Calculated properties

## Na₂CsBO₃(100) surface in No. 59, 5.9-Å-thick slab
HSE06@PBE results
IP: 4.11 eV

## Al₂BN₃, two-dimensional crystal
GGA-PBEsol results
IP: 5.41 eV

## galena (PbS) in Fm-3m, (001) surface, 12.0 Å film
WC results
IP: 4.46 eV
experiment: PbS (Fm-3m): ionisation energy = 5 eV (photoemission threshold)

## GeBi₂Te₄, two-dimensional crystal, at an in-plane biaxial strain of +1%
GGA-PBE results
IP: 4.38 eV

## ordered Sc₀.₅Al₀.₅N(112̄0) surface in No. 156, 8.3-Å-thick slab
GGA-PBEsol results
IP: 4.33 eV

## GaAlN2 in P3m1, (11-20) surface, 4.8 Å film
r2SCAN+rVV10 results
IP: 5.69 eV

## 4H-SiC(101̄0) surface, 8.0 Å thick hydrogen-passivated film
PBE+D4 results
IP: 5.03 eV

## alpha-GeSe in Pnma, sheet, 1 layer
LDA results
IP: 4.38 eV
experiment: GeSe (orthorhombic (GeS-type, Pnma)): ionisation energy = 5.47 eV (photoemission)